- ordered In0.8Ga0.2As0.4Sb0.6 (R3m, rhombohedral): r2SCAN mean atomic volume 31.2 A^3/atom
- HfTiBS (P-3m1, trigonal): MACE-MPA-0 (machine-learned potential) wavenumber of the lowest-lying optical phonon at the Brillouin zone centre (negative if imaginary) 92.97 1/cm
- CaAu2AgZn2 (P-3m1, trigonal): rSCAN (remark: doubtful: it includes the strain energy of another functional's geometry) heat of formation -0.44 eV per atom
- Sc2SbTe (P4/mmm): WC mean atomic volume 24.6 A^3/atom
- ScSb2Se2S2Br (C2/m, monoclinic): PBEsol static k value 42.8
- cubic Hf3N4 (I-43d): HSE06 theoretical bandgap energy 1.93 eV [experiment: band gap = 2.05 eV (soft X-ray absorption and emission spectroscopy)]
- Cd3BeSeTe3 (Pmm2): ωB97X theoretical min. direct gap 5.820 eV
- barium aluminum tantalate (Fm-3m, cubic), at p = 15 GPa: DD-PBE0 theoretical bandgap energy 5.60 eV
- ordered In0.75Al0.25As0.75Sb0.25 (R3m, rhombohedral): PET-MAD-S 1.6 (machine-learned potential) bulk elastic modulus 54 GPa
- Ge2Si (Imm2, orthorhombic), -4.5% [001] uniaxial strain, lateral dimensions fixed: optB88-vdW strain energy 17.74 meV atom⁻¹, uniaxial normal stress (compression negative) -5.608 GPa
- LaAg2InO4 (P-3m1): PBEsol G_VRH 20.91 GPa, E_Hill 58.83 GPa, elastic constant C11 132.9 GPa, elastic constant C12 73.21 GPa, elastic constant C13 83.03 GPa
- L21 MnCu2Al: PBEsol+DMFT largest lasting magnetic moment of any d shell in the paramagnetic regime 3.338 μ_B, largest instantaneous d-shell magnetic moment 3.510 μ_B
- Zr6CdGa (Pm-3, cubic): PBEsol electronic density of states near the Fermi level (within about 0.2 eV) 0.574 states/eV per atom, G_VRH 61.69 GPa, E_Hill 155.6 GPa, elastic constant C11 219.9 GPa, elastic constant C12 53.18 GPa, elastic constant C44 50.34 GPa
- BaReN3 (Cmcm, orthorhombic), in the unit cell of BaMnN3: SevenNet-l3i5 (machine-learned potential) (remark: without LO-TO splitting) highest phonon wavenumber at q = 0 (without LO–TO splitting) 1102 1/cm
- ZrPtSSe3 (Pm, monoclinic), in the unit cell of TiPtSSe3: rVV10 wavenumber of the lowest-lying optical phonon at the Brillouin zone centre (negative if imaginary) 82.34 1/cm
- MgLaScCd (F-43m, cubic), uniaxial [100] strain of +1%: LDA mean atomic volume 25.2 A^3/atom